Within r2SCAN+D3, OsC2O2I3 (Cm) is found to have a magnetic moment of 0.0 μB per atom.
Al2Mn2MoSi4 (C222) was studied in DFT (r2SCAN), where its average volume per atom equals 13 A^3/atom.
Cd(NH3)I2 (Cm) was studied in optB86b-vdW, where its average volume per atom equals 21 A^3/atom.
V2Cr2N5 (I4/mmm) was studied in DFT (r2SCAN), where its crystal density equals 5.47 g/cm3, its energy above the lowest-energy combination of other phases equals 142 meV atom⁻¹, its E_coh equals 5.32 eV per atom and its electronic density of states at the Fermi level N(EF) equals 0.48 per eV per atom.
rhenium heptoxide (C2/m) was studied in r2SCAN+rVV10, where its average volume per atom equals 13 A^3/atom. In the lab, Re2O7 (P212121) shows a volume of 14.38 Å³/atom (diffraction).
BaNaSb (P-62m) was studied in DFT (r2SCAN), where its E_form equals -1.1 eV per atom.
FeMn4Cl10 (Pnnm) was studied in DFT (r2SCAN), where its E_form equals -1.5 eV per atom.
Al3CoZr2 (R-3m) was studied in DFT (PBE), where its calculated band-gap energy equals 0.0 eV.
Within DFT (r2SCAN), RhNi3Y2 (R-3m) is found to have an average volume per atom of 16 A^3/atom.
FeCsSe2 (C2/m) was studied in r2SCAN+rVV10, where its calculated band-gap energy equals 1.2 eV.
CdLu2S4 (Fd-3m) was studied in hybrid DFT (HSE06), where its calculated band-gap energy equals 2.1 eV. Measurements on it find a band gap of 2.5 eV (powder, 300 K, optical).
Within hybrid DFT (HSE06), SrCaCu2P2 (P63/mmc) is found to have an average volume per atom of 20 A^3/atom.